crystal & space group & functional & remark & result & expt. \\
\hline
Ag2MnCl4 & P-42m & r2SCAN+U+rVV10 & - & formation energy from the elements -0.96 eV atom⁻¹ & - \\
Ba2CO2F4 & C2/m & DFT-HSE06 & - & theoretical lowest direct bandgap 7.83 eV & - \\
FeTa2Se6 & Cmcm & DFT-HSE06 & - & theoretical lowest direct bandgap 1.66 eV & - \\
PbOs2O6 & R-3m & DFT-r2SCAN & - & theoretical band gap 0.36 eV & - \\
BiScO3 & R3c & DFT-r2SCAN & - & cell volume per atom 13.8 Å³ per atom & BiScO3 (C2): volume 13.73 Å³/atom (diffraction) \\
Y3Hg2Ga4 & P-62m & DFT-r2SCAN & - & shear modulus G 46 GPa; E 115 GPa & - \\
thortveitite-type Mn2As2O7 & - & r2SCAN+U & - & site magnetic moment (max.) 4.24 Bohr magnetons; saturation magnetic polarisation J_s 0.00 T; min(E_non-FM) − E_FM -4 meV per magnetic atom & - \\
W2NiP3 & C2/m & DFT-r2SCAN & - & formation energy from the elements -0.43 eV atom⁻¹ & - \\
K5Te3 & I4/mcm & DFT-PBE & - & magnetic moment per atom 0.12 Bohr magnetons per atom & - \\
Sr3Sm2Zr4F28 & I-42m & PBE0 & - & theoretical density 4.38 g/cm3; energy relative to competing phases 46 meV/atom & - \\
Cs3AuCl2 & P4/mmm & DFT-r2SCAN & - & formation energy from the elements -1.61 eV atom⁻¹ & - \\
ErAu3 & Pm-3m & DFT-PBE & 4f moments left out & magnetic moment per atom 0.00 Bohr magnetons per atom & - \\